First-principles data

| compound | space group | system | observed | theory | remark | result |
|---|---|---|---|---|---|---|
| Hf₉PtRe₃Si | #194 | - | - | DFT-LDA | - | total magnetic moment per atom 0.00 μB per atom |
| C2NS2Cl3 | P-1 | - | C2NS2Cl3 (P212121): volume 20.88 Å³/atom (173 K, diffraction) | PBE+D3 | - | atomic volume 20.4 Å³/atom |
| NiO₆TeY | #163 | - | - | r2SCAN meta-GGA | the magnetic order is undecided | maximum local magnetic moment 0.85 μB; volume magnetization μ0M 0.11 T; lowest energy among non-FM spin configurations, referenced to FM 0.0 meV per magnetic atom |
| H₂Li₄Mn₃S₆ | #5 | - | - | r2SCAN meta-GGA | - | total magnetic moment per atom 0.33 μB per atom |
| LaLu₃O₆ | #26 | - | - | r2SCAN meta-GGA | - | computed bandgap energy 4.81 eV |
| H₃Mg₂O₈V₂ | #1 | - | - | r2SCAN+D3 | - | total magnetic moment per atom 0.07 μB per atom |
| Bi₂TeZr₃ | #194 | spin-paired calculation | - | r2SCAN meta-GGA | - | crystal density 8.52 g/cc; cohesive energy of the solid 4.54 eV atom⁻¹; density of states at the Fermi level 0.63 per eV per atom |
| F₇ThTl₃ | #63 | - | - | r2SCAN+rVV10 | - | computed bandgap energy 3.51 eV |